Compound, Space group, System, Method, Remark, Result, experiment
Al6Zn2Sr, #123, "Eu(Sr) center, 1/4 substitution", GGA-PBEsol, -, "unit-cell parameter a 4.084 Å; c-axis length 9.798 Å; doped-site bond distance d_avg, averaged over the 16 nearest neighbours 3.327 Å; relative change in volume per atom -0.780 %", -
BaPtAs2O8, C2/m, "Sn substituting for As, 1 in 6", HSE06, -, "unit-cell parameter a 8.247 Å; cell length b 5.453 Å; c-axis length 7.976 Å; doped-site bond distance d_avg, averaged over the 4 nearest neighbours 1.946 Å; relative change in volume per atom 1.797 %", -
Al3In2PAs4, #160, "Mg(In) center (site 2 of 2), 1/8 substitution", r²SCAN, -, "unit-cell parameter a 4.080 Å; c-axis length 50.72 Å; doped-site bond distance d_avg, averaged over the 4 nearest neighbours 2.539 Å; relative change in volume per atom -0.584 %", -
KH3O2, #14, -, HSE06, -, unit-cell parameter a 5.907 Å; cell length b 5.806 Å; c-axis length 7.865 Å, -
Ga5InAs3Sb3, #1, -, r²SCAN, -, unit-cell parameter a 4.225 Å; cell length b 7.331 Å; c-axis length 11.13 Å, -
AlInSc2C, #123, "Zn(In) center, 25% Zn doping", r²SCAN, -, "unit-cell parameter a 4.597 Å; c-axis length 3.969 Å; doped-site bond distance d_avg, averaged over the 12 nearest neighbours 3.072 Å; relative change in volume per atom -1.347 %", -
VP2O7, #15, -, GGA-PBEsol, -, unit-cell parameter a 15.18 Å; cell length b 4.203 Å; c-axis length 9.609 Å, "a = 15.14, b = 4.195, c = 9.573 Å (alpha, monoclinic C2/c, 300 K, on the paper's own axes)"
zinc-blende ZnS, F-43m, "W substituting for Zn, 1 in 16", r²SCAN, -, "unit-cell parameter a 5.396 Å; doped-site bond distance d_avg, averaged over the 4 nearest neighbours 2.332 Å; relative change in volume per atom 0.631 %", -
ZrSnS2Te2, P-3m1, -, r²SCAN+D3(BJ), -, unit-cell parameter a 3.864 Å; c-axis length 12.82 Å, -
AlTa3C, #63, "Hf(Ta) center (15-fold site), 8.33% Hf doping", r²SCAN, -, "unit-cell parameter a 3.195 Å; cell length b 11.00 Å; c-axis length 8.510 Å; doped-site bond distance d_avg, averaged over the 2 nearest neighbours 2.243 Å; relative change in volume per atom 1.098 %", -
SnCaF6, #225, "In(Sn) center, 1/4 substitution", r²SCAN, -, "unit-cell parameter a 8.500 Å; doped-site bond distance d_avg, averaged over the 6 nearest neighbours 2.057 Å; relative change in volume per atom 1.979 %", -
argutite (germanium dioxide), -, "Nb(Ge) center, 1/8 substitution", r²SCAN, -, "unit-cell parameter a 4.451 Å; c-axis length 2.926 Å; doped-site bond distance d_avg, averaged over the 6 nearest neighbours 2.008 Å; relative change in volume per atom 3.821 %", -
CrNaF6, #148, -, GGA-PBEsol, -, unit-cell parameter a 5.670 Å; c-axis length 14.02 Å, -
In2Au3Pd, #12, "Cd(Au) center (next to 8 Au, 3 In and 1 Pd), 1/18 substitution", r²SCAN, "doubtful: the k-mesh, or the interpolation on it, may be too coarse", "unit-cell parameter a 13.16 Å; cell length b 3.871 Å; c-axis length 9.726 Å; doped-site bond distance d_avg, averaged over the 12 nearest neighbours 3.015 Å", -
SnSi3Ge4, #6, -, r²SCAN, -, unit-cell parameter a 6.981 Å; cell length b 4.019 Å; c-axis length 13.33 Å, -
ZnCd2SeTe2, #119, -, r²SCAN, -, unit-cell parameter a 4.426 Å; c-axis length 18.87 Å, -